With r²SCAN+rVV10, we obtain for zircon-type LuPO₄ [I4₁/amd] a volume of 11.3 Å³ per atom. As measured, it has a volume of 11.45 Å³/atom (diffraction).
With optB88-vdW, we obtain for Zn₃In₂S₆ [P3m1] a volume of 22.0 Å³ per atom. In the lab, it shows a volume of 22.29 Å³/atom (diffraction).
Calculations on EuCd₂P₂ [P3̄m1] with HSEsol yield a volume of 22.7 Å³ per atom.
Calculations on α-Tl with revPBE yield a volume of 33.0 Å³ per atom. Experiment gives it a volume of 28.57 Å³/atom (297 K, diffraction).
With MS2, we obtain for ScCo2 [Fd-3m] a volume of 13.4 Å³ per atom. Experiment gives ScCo2 (Fd-3m) a volume of 13.63 Å³/atom (diffraction).
With revPBE, we obtain for bixbyite-type Tm₂S₃ a volume of 25.3 Å³ per atom. In experiments on it, the volume is 24.35 Å³/atom (diffraction).
With r²SCAN0, we obtain for chalcopyrite CdSnP2 [I-42d] a volume of 25.1 Å³ per atom.
Calculations on BaTm₂ZnO₅ [Pnma] with HSE06+D3 yield a volume of 12.9 Å³ per atom. When it is measured, the volume is 13.57 Å³/atom (diffraction).
Calculations on cubic Sc2O3 [Ia-3] with BLYP yield a volume of 12.4 Å³ per atom. Experiment gives it a volume of 11.96 Å³/atom (diffraction).
Calculations on Sr2SnSe5 [P21212] with DFT-PBEsol yield a volume of 26.3 Å³ per atom. Measurements on Sr2SnSe5 (P21212) find a volume of 26.99 Å³/atom (293 K, diffraction).
Calculations on Bi₆Cu₃S₁₀I [Pnma] with revPBE yield a volume of 25.6 Å³ per atom. Experimentally, it has a volume of 23.98 Å³/atom (296 K, diffraction).
Calculations on γ-TiAl [P4/mmm] with r²SCAN+rVV10 yield a volume of 16.0 Å³ per atom.
With AM05, we obtain for wurtzite MgTe [P6₃mc] a volume of 33.9 Å³ per atom. Experimentally, it has a volume of 33.00 Å³/atom (diffraction).
With OFR2, we obtain for Tl₂Hg₃S₄ [C2/c] a volume of 25.6 Å³ per atom. As measured, Tl2Hg3S4 (C2/c) has a volume of 25.07 Å³/atom (293 K, diffraction).
With AM05, we obtain for weissbergite (TlSbS2) [P-1] a volume of 27.0 Å³ per atom. In the lab, it shows a volume of 26.66 Å³/atom (diffraction).
Calculations on ErSi [Cmcm] with MS2 yield a volume of 20.4 Å³ per atom. Experiment gives it a volume of 20.49 Å³/atom (diffraction).